According to PBEsol, Sn₂GeSi (space group C222) has a formation energy from the elements of 0.19 eV atom⁻¹. According to revPBE, cubic BaRuO₃ ([111] axis strained uniaxially by -1%) (remark: doubtful) has a magnetization M of 0.32 Bohr magnetons per atom. Experimentally, unstrained BaRuO3 (3C cubic perovskite, Pm-3m) has a saturation moment per atom of 0.16 μB. According to PBE, PbSi3 (space group P-4m2) has a mean density of states in a window of roughly ±0.2 eV centred on EF of 0.058 states/eV per atom. At the LDA level, InBAs₂ (space group P-4m2) (ε_biax = +3% in the (001) plane) shows a mean density of states in a window of roughly ±0.2 eV centred on EF of 0.036 states/eV per atom, a ΔE vs. the undeformed cell of 14.28 meV/atom and an average in-plane stress (σxx + σyy)/2 (tensile > 0) of 3.732 GPa. At the LDA level, a sheet of TiPt2S2Se4 (remark: doubtful) shows a CBM depth below vacuum of 5.22 eV. At the PBEsol level, Au₅Sb (space group R32) shows a mean density of states in a window of roughly ±0.2 eV centred on EF of 0.275 states/eV per atom. At the PBE level, VCrC (space group P2₁2₁2) shows a cell parameter a of 4.427 angstrom, a b-axis lattice constant of 4.945 angstrom and a c lattice constant of 5.665 angstrom. At the PET-OMAD-S (machine-learned potential) level, BaSrHfTiO₆ (space group Pmmm) (ε_biax = +1% in the (100) plane) shows a ΔE vs. the undeformed cell of 2.887 meV/atom and an average in-plane stress (σxx + σyy)/2 (tensile > 0) of 3.462 GPa. According to PBE+D3(BJ), PtSn3S5Se3 (space group Pm) has a volume per atom of 22.3 Å³ per atom. At the PBE+D3(BJ) level, W₂Mo₂S₇Se (space group Cm) ([001] axis strained uniaxially by -1%) shows a volume per atom of 17.5 Å³ per atom. At the r2SCAN level, BaMnO₃ (space group R3m) (ε_biax = +3% in the (0001) plane) (remark: doubtful) shows a hole effective mass mh* harmonically averaged over directions of 2.519 mₑ. According to EAM (force field), TiW₂AlCo₈ (space group P3m1) has a bulk modulus B of 179 GPa. According to PBE+U, AgFeSi₂O₆ (space group C2/c) has a cell parameter a of 9.887 angstrom, a b-axis lattice constant of 9.046 angstrom, a c lattice constant of 5.405 angstrom and an angle between the a and c axes of the conventional cell of 107.4 deg. At the PBE level, AlTaO4 (space group C2/m) shows a shortest Al nearest-neighbour distance of 1.840 angstrom and a maximum first-shell bond length around aluminum of 2.006 angstrom. At the PBE+D3(BJ) level, AlBN₂ (space group P-6m2) (under 4.5 GPa pressure) shows a cell parameter a of 2.853 angstrom, a c lattice constant of 6.149 angstrom, a ρ_calc of 2.522 g cm⁻³, a mean nearest-neighbour (NN) spacing of 1.647 angstrom, a shortest Al nearest-neighbour distance of 1.647 angstrom and a maximum first-shell bond length around aluminum of 1.647 angstrom. According to PBEsol, Ge₆TeSe₅ (space group Cm) ([001] axis strained by +2.4%, remaining dimensions unchanged) has a calculated minimum direct band gap of 0.379 eV.